First-principles data

## Zn$_{2}$Ag$_{5}$Mg in I4/mcm, neutral Zn monovacancy, supercell size: 32 atoms
r²SCAN+SOC results
density of states within about 0.4 eV of the Fermi level: 0.268 states/eV per atom

## HgCdBaCs$_{2}$S$_{4}$ in Cm
SCAN0 results
remark: doubtful: it includes the strain energy of another functional's geometry
energy of mixing from Cs2BaCd2S4 and Cs2BaHg2S4 in the C2/m structure: -1.265 meV/atom

## 4Hb-TaS$_{2}$, Sb substitutional on S (site 1 of 2), 1 in every 24 substituted
optB88-vdW results
remark: doubtful: it includes the strain energy of another functional's geometry
substitution energy: 2.3 eV

## AuGaBrI3 in P1
LDA results
mean electron effective mass: 0.39 electron masses

## Zr6CuAs2 in P-62m
PET-OMAD-S (machine-learned potential) results
shear modulus (Hill average): 57.13 GPa
Young's modulus (Hill average): 147.3 GPa
elastic constant C11: 194.8 GPa
elastic constant C12: 78.97 GPa
elastic constant C13: 86.91 GPa
elastic constant C33: 155.5 GPa

## PbS(11$\bar{2}$0) slab in P6$_{3}$/mmc, thickness t = 10.2 Å
HSE06 results
ionization potential: 4.5 eV
experimental value: PbS (Fm-3m): ionisation energy 5 eV (photoemission threshold)

## Pb$_{3}$O$_{4}$ in P4$_{2}$/mbc, Tl substitutional on Pb (3-fold site), 1 in every 12 substituted
HSE06 results
calculated widest gap near the Fermi level: 1.019 eV
calculated gap between filled and empty levels: 1.019 eV
net spin moment of the cell: 1 μB
largest spin moment on one atom: 0.151 μB
experimental value: undoped Pb3O4 (P42/mbc): band gap 2.1 eV (powder, optical)

## AlCoFe$_{4}$ in P4/mmm, neutral Fe monovacancy (14-fold site), relative to the pure elements, supercell of 24 atoms
PET-OMat-S (machine-learned potential) results
formation energy: 1.2 eV

## Tl$_{2}$ScRbCl$_{6}$ in R3, Co substitutional on Tl (site 1 of 2), 1 in every 6 substituted
PBEsol results
remark: doubtful
calculated widest gap near the Fermi level: 0.834 eV

## WNi2Cu in P4/mmm
r2SCAN results
density of states within about 0.2 eV of the Fermi level: 0.519 states/eV per atom
mean Fermi velocity: 4.571 10⁵ m/s

## ordered Sc$_{2}$Ga$_{0.5}$Al$_{0.5}$N(11$\bar{2}$0) slab in P$\bar{6}$m2, thickness t = 4.8 Å
LDA results
remark: doubtful: it includes the strain energy of another functional's geometry
surface energy: 1.8 J/m²

## Zn$_{2}$Au$_{2}$La in I4/mmm, In substitutional on Zn, 1 in every 10 substituted
r2SCAN results
lattice constant a: 4.176 Å
lattice constant c: 12.14 Å
mean distance from the doped site to its 8 nearest neighbours: 2.882 Å
change in volume per atom: 1.550 %

## Sc3Si5 in P1, neutral Si vacancy (8-fold site), 32-atom cell, Si-rich
MACE-MPA-0 (machine-learned potential) results
formation energy: 0.8 eV

## AgC$_{4}$N$_{3}$ in Ima2, Pt substitutional on Ag, 1 in every 6 substituted
rev-vdW-DF2 results
remark: doubtful: it includes the strain energy of another functional's geometry
substitution energy: 1.3 eV

## AuCs$_{3}$O in P6$_{3}$/mmc
r2SCAN results
lattice constant a: 7.864 Å
lattice constant c: 7.095 Å
density: 5.346 g/cm³
mean distance to the nearest neighbour: 3.035 Å
shortest distance between two atoms: 2.810 Å
experimental value: a = 7.83, c = 7.06 Å (diffraction)

## In4Se3S in Pmm2, neutral Li interstitial, 32-atom cell
r²SCAN+D3(BJ) results
largest shift of a host atom: 0.190 Å